Computed values

| Compound | Symmetry | Case | Method | Remark | Result | experiment |
|---|---|---|---|---|---|---|
| CoAl | C2/m | (001) surface, 15.5 Å film | DFT-LDA | - | density of states within about 0.2 eV of the Fermi level 0.918 states/eV per atom; spin polarisation near the Fermi level -15.80 %; largest spin moment on one atom 0.304 μB | - |
| SnTe4Zr | P2/m | - | optB88-vdW | - | density of states within about 0.2 eV of the Fermi level 0.468 states/eV per atom | - |
| AlCoCuTi | P4mm | (1 1 0) surface plane, 6.0-Å-thick slab | GGA-PBEsol | - | density of states within about 0.2 eV of the Fermi level 0.629 states/eV per atom | - |
| AlGaLa | - | thin film exposing the (100) face, approximately 13 Å thick, indexed in the unit cell of the ordered structure | vdW-DF-C09 | - | density of states within about 0.2 eV of the Fermi level 0.941 states/eV per atom | - |
| rock-salt NZr | - | - | rev-vdW-DF2 | - | density of states within about 0.2 eV of the Fermi level 0.328 states/eV per atom; mean Fermi velocity 10.34 10⁵ m/s | - |
| Al2Cu | - | thin film exposing the (001) face, approximately 13 Å thick, {111} in cubic notation, with rhodium replacing the outermost copper | optB86b-vdW | - | density of states within about 0.2 eV of the Fermi level 0.398 states/eV per atom | - |
| Co3Ni2Si10 | C2/m | (0 0 1) surface plane, 8.0-Å-thick slab | GGA-PBEsol | - | density of states within about 0.2 eV of the Fermi level 0.498 states/eV per atom | - |
| Al4AuPd | R-3m | (11-20) surface plane, 4.2-Å-thick slab | DFT-LDA | - | density of states within about 0.2 eV of the Fermi level 0.630 states/eV per atom | - |
| AsIn3P2 | I4/mmm | (1 0 0) surface plane, 5.9-Å-thick slab | r²SCAN | - | density of states within about 0.2 eV of the Fermi level 0.708 states/eV per atom | - |
| Se6TiZr2 | C2/m | freestanding sheet, 2 layers thick | rev-vdW-DF2 | - | density of states within about 0.2 eV of the Fermi level 0.162 states/eV per atom | - |
| PdPtSi2 | Pmn21 | (1 0 0) surface plane, 7.2-Å-thick slab | r²SCAN | - | density of states within about 0.2 eV of the Fermi level 0.380 states/eV per atom | - |
| AuCuSn8 | C222 | (1 0 0) surface plane, 6.7-Å-thick slab | r²SCAN | - | density of states within about 0.2 eV of the Fermi level 0.372 states/eV per atom | - |
| tetragonal IrV | - | (1 1 0) surface plane, 9.6-Å-thick slab | r²SCAN | - | density of states within about 0.2 eV of the Fermi level 1.064 states/eV per atom | - |
| HfTe2 | P-3m1 | - | DFT-LDA | - | density of states within about 0.2 eV of the Fermi level 0.311 states/eV per atom; mean Fermi velocity 5.270 10⁵ m/s | - |
| NbRu2Ti | Fm-3m | (1 1 0) surface plane, 6.6-Å-thick slab | r²SCAN | doubtful | density of states within about 0.2 eV of the Fermi level 0.669 states/eV per atom | - |
| TaCu | R-3m | (10-10) surface, 6.4 Å film | GGA-PBEsol | - | density of states within about 0.2 eV of the Fermi level 0.950 states/eV per atom | - |
| HfN6Ti5 | C2/m | (1 0 0) surface plane, 12.9-Å-thick slab | GGA-PBE | - | density of states within about 0.2 eV of the Fermi level 0.444 states/eV per atom | - |
| ordered CoGe0.4Si0.6 | P4/mmm | - | GGA-PBEsol | - | density of states within about 0.2 eV of the Fermi level 0.626 states/eV per atom; spin polarisation near the Fermi level -25.58 %; largest spin moment on one atom 0.560 μB | - |
| N2TaTi | P-3m1 | (10-10) surface plane, 10.2-Å-thick slab | GGA-PBEsol | - | density of states within about 0.2 eV of the Fermi level 0.491 states/eV per atom | - |
| fluorite-type PtAl2 | Fm-3m | (110) surface, 12.6 Å film | GGA-PBE | doubtful | density of states within about 0.2 eV of the Fermi level 0.392 states/eV per atom | - |
| TiTaSi2 | Immm | - | r²SCAN | - | density of states within about 0.2 eV of the Fermi level 0.432 states/eV per atom; mean Fermi velocity 5.808 10⁵ m/s | - |
| GeMnPd | - | thin film exposing the (10-10) face, thickness of about 10 Å, with substitution of the outermost Pd by Pt | RPBE | - | density of states within about 0.2 eV of the Fermi level 0.451 states/eV per atom; spin polarisation near the Fermi level -29.20 %; largest spin moment on one atom 3.622 μB | - |
| rock-salt NTi | - | (1 1 0) surface plane, 6.0-Å-thick slab | GGA-PBE | - | density of states within about 0.2 eV of the Fermi level 0.555 states/eV per atom | - |
| beta′-CuZn | - | (1 1 0) surface plane, 12.5-Å-thick slab | DFT-LDA | doubtful | density of states within about 0.2 eV of the Fermi level 0.327 states/eV per atom | - |
| LaNi2P2 | I4/mmm | (1 0 0) surface plane, 4.0-Å-thick slab | DFT-LDA | - | density of states within about 0.2 eV of the Fermi level 0.581 states/eV per atom | - |
| NbS2 | I41/amd | (001) surface, 7.2 Å film | RPBE | doubtful | density of states within about 0.2 eV of the Fermi level 0.318 states/eV per atom | - |
| WMoSi4 | Cmme | (110) surface, 7.8 Å film | DFT-LDA | - | density of states within about 0.2 eV of the Fermi level 0.415 states/eV per atom | - |
| L10 FePd | P4/mmm | - | RPBE | - | density of states within about 0.2 eV of the Fermi level 0.612 states/eV per atom; mean Fermi velocity 4.850 10⁵ m/s; spin polarisation near the Fermi level -57.23 %; largest spin moment on one atom 2.887 μB | ordered moment 3.01 μB (for Fe, extrapolated from room temperature to 0 K, by neutron diffraction) |
| HfNb2 | P-3m1 | (11-20) surface plane, 9.4-Å-thick slab | r2SCAN+rVV10 | - | density of states within about 0.2 eV of the Fermi level 1.311 states/eV per atom | - |
| ordered Nb0.5Ta0.5Mo | Fm-3m | (1 1 0) surface plane, 9.0-Å-thick slab | GGA-PBE | - | density of states within about 0.2 eV of the Fermi level 0.924 states/eV per atom | - |
| CaGe | Cmcm | (0 0 1) surface plane, 15.7-Å-thick slab | GGA-PBE | - | density of states within about 0.2 eV of the Fermi level 0.230 states/eV per atom | - |
| HfZrCN | P3m1 | (11-20) surface, 9.6 Å film | GGA-PBEsol | - | density of states within about 0.2 eV of the Fermi level 0.452 states/eV per atom | - |